At the revPBE level, tetragonal bismuth oxyselenide (I4/mmm, no. 139) (+1.5% shear strain between [100] and [001]) shows a theoretical smallest direct gap of 1.357 eV.
At the r²SCAN level, orthorhombic TiF2Cl2 (Cmmm, no. 65) (-0.5% biaxial strain in the (010) plane) shows a theoretical smallest direct gap of 1.556 eV.
At the GGA-PBEsol level, tetragonal ordered Cd0.25Zn0.25Hg0.5Te (P-42m, no. 111) shows a theoretical smallest direct gap of 0.284 eV.
At the PBE0@PBE level, collinsite (MgCa2H4P2O10) (-1% biaxial strain in the (001) plane) shows a theoretical smallest direct gap of 8.509 eV.
According to PBE0@PBE, SnGeO2 (P4mm) has a theoretical smallest direct gap of 3.269 eV.
According to HSE06@PBE, tetragonal Al2GaAs3 (I-4m2, no. 119) (-1% uniaxial strain along [001]) has a theoretical smallest direct gap of 1.955 eV.
At the GGA-PBE level, NaCdHBr2 (Pmmm) (at 5 GPa) shows a theoretical smallest direct gap of 2.486 eV.
At the vdW-DF-C09 level, tetragonal ZrAl2BaO6 (P4/mmm, no. 123) shows a theoretical smallest direct gap of 2.057 eV.
At the LDA (VWN) level, h-boron nitride (at 1.5 GPa) shows a theoretical smallest direct gap of 3.273 eV. In the lab, BN (hexagonal (h-BN), P63/mmc) shows a smallest direct gap of 6.45 eV (film, doped, 300 K, photocurrent excitation spectroscopy).
According to GW (G0W0@PBE), HfTiO4 (P-4m2) has a theoretical smallest direct gap of 4.001 eV.
According to GGA-PBE, rhombohedral chromia (R-3c, no. 167) (at 2.5 GPa) has a theoretical smallest direct gap of 1.625 eV. When Cr2O3 (corundum, R-3c) is measured, the smallest direct gap is 3.2 eV (film, 300 K, UV-Vis-IR absorption).
According to HSE, cubic OsCa2H6 (Fm-3m, no. 225) (-1% biaxial strain in the (110) plane) has a theoretical smallest direct gap of 4.082 eV.
At the GGA-PBE level, zinc-blende Si0.5Ge0.5 (+1.8% shear strain between [110] and [001]) shows a theoretical smallest direct gap of 1.189 eV.
According to WC, hexagonal HfSiC2 (P63mc, no. 186) (+1.6% biaxial strain in the (0001) plane) has a theoretical smallest direct gap of 1.068 eV.
At the PBE0@PBE level, orthorhombic WCaSr2O6 (Pmmn, no. 59) shows a theoretical smallest direct gap of 5.387 eV. Experimentally, WCaSr2O6 (double perovskite, P21/c) has a band gap of 3.51 eV (powder, optical gap quoted from earlier work).
According to GLLB-SC, delta-HAlO2 (Pmn21, no. 31) has a theoretical smallest direct gap of 9.163 eV.
According to GGA-PBEsol, hexagonal CuCs3O (P63/mmc, no. 194) has a theoretical smallest direct gap of 1.587 eV.
At the HSE06@PBE level, trigonal ordered In0.375Ga0.5Al0.125S (P3m1, no. 156) shows a theoretical smallest direct gap of 2.029 eV.
At the HSE06@PBE level, ZrGeO4 (P321) (at 0.5 GPa) shows a theoretical smallest direct gap of 5.846 eV.
At the PBEsol+U level, orthorhombic SnZrSr2O6 (Amm2, no. 38) shows a theoretical smallest direct gap of 2.802 eV.
At the GGA-PBEsol level, trigonal SnSi2 (P3m1, no. 156) (remark: doubtful: the gap is so narrow that the bands may be crossed or inverted) shows a theoretical smallest direct gap of 0.088 eV.
According to GGA-PBE, cubic germanium nitride (I-43d, no. 220) has a theoretical smallest direct gap of 1.629 eV.
At the HSE06@PBE level, PbCd2F6 (I4/mmm) shows a theoretical smallest direct gap of 4.873 eV.
At the GW (G0W0@PBE) level, tetragonal yttrium tantalate (P-4m2, no. 115) shows a theoretical smallest direct gap of 4.121 eV. Measurements on YTaO4 (C2/c) find a band gap of 5.0 eV (transmittance).
At the HSE06@PBE level, orthorhombic ordered Zr0.5Hf0.5Se2 (Pmmn, no. 59) (remark: doubtful: the step to a band edge, which was taken from another method's bands, may not hold here) shows a theoretical smallest direct gap of 1.060 eV.
According to LDA, Sr2HfZrO6 (I4/m) (-0.8% biaxial strain in the (001) plane) has a theoretical smallest direct gap of 3.846 eV.
According to GW (G0W0@PBE), cuprite (cuprous oxide) (+1.5% uniaxial strain along [110]) has a theoretical smallest direct gap of 1.045 eV. When unstrained Cu2O (cuprite, Pn-3m) is measured, the band gap is 2.1 eV.
At the GW (G0W0@LDA) level, tetragonal BeLiP (P4/nmm, no. 129) (+1.5% biaxial strain in the (001) plane) shows a theoretical smallest direct gap of 2.437 eV.
At the mBJ level, tetragonal ordered AlP0.8Sb0.2 (I-4, no. 82) shows a theoretical smallest direct gap of 2.325 eV.
At the PBE+D3(BJ) level, monoclinic ordered Mg0.875Zn0.125O (P2/m, no. 10) (at 4.5 GPa) shows a theoretical smallest direct gap of 3.971 eV.
At the HSE06@PBE level, monoclinic ordered Ge0.1875Si0.8125 (Cm, no. 8) (-0.8% biaxial strain in the (001) plane) shows a theoretical smallest direct gap of 1.536 eV.
According to LDA, cubic cadmium telluride (+1% uniaxial strain along [001]) has a theoretical smallest direct gap of 0.593 eV. Measurements on unstrained CdTe (zincblende, F-43m) find a band gap of 1.49 eV (298 K, direct).